Calculated properties

Compound & Symmetry & Case & Theory & Volume per atom [A^3/atom] & measured \\
\hline
monoclinic indium tantalum oxide (In$_{2}$TaO$_{5}$) & C2/c, no. 15 & - & r2SCAN meta-GGA & 13.2 & - \\
trigonal copper molybdenum sulfide (CuMoS$_{2}$) & P-3, no. 147 & - & r2SCAN+rVV10 & 16.1 & - \\
AlSb & F-43m & - & r2SCAN+rVV10 & 29.2 & volume = 28.86 Å³/atom (diffraction) \\
orthorhombic Hf$_{2}$VAu intermetallic & Pmma, no. 51 & - & r2SCAN meta-GGA & 19.1 & - \\
monoclinic indium titanium oxide (InTiO$_{3}$) & P2/m, no. 10 & - & r2SCAN+U & 13.1 & - \\
CuGaMoO5 & P-1 & - & r2SCAN+rVV10 & 11.6 & - \\
Mo3O5 & P-1 & - & r2SCAN+U & 11.9 & - \\
monoclinic scandium telluride (Sc$_{2}$Te$_{3}$) & C2/c, no. 15 & nonmagnetic calculation & r2SCAN+rVV10 & 29.7 & Sc2Te3 (Fddd): volume = 29.41 Å³/atom (298 K, diffraction) \\
monoclinic tungsten copper silicide (WCuSi$_{2}$) & C2/m, no. 12 & - & r2SCAN meta-GGA & 12.9 & - \\
monoclinic scandium indium antimonide (ScInSb$_{2}$) & P2/m, no. 10 & - & r2SCAN+rVV10 & 29.1 & - \\
MoMn2Co3B3 & Pmma & - & r2SCAN meta-GGA & 9.8 & - \\
tetragonal lanthanum yttrium hafnium selenide (LaYHfSe$_{5}$) & P4/nmm, no. 129 & - & r2SCAN+rVV10 & 27.6 & - \\
triclinic calcium vanadium phosphide (Ca$_{5}$VP$_{4}$) & P-1, no. 2 & - & r2SCAN meta-GGA & 25.2 & - \\
Fe2O3 & I212121 & - & r2SCAN+U & 11.0 & Fe2O3 (R-3c): volume = 10.09 Å³/atom (diffraction) \\
Au2Sn & Cm & no spin & r2SCAN meta-GGA & 21.6 & - \\
hexagonal Ti$_{5}$C$_{2}$S & P6$_{3}$/mmc, no. 194 & - & r2SCAN meta-GGA & 13.5 & - \\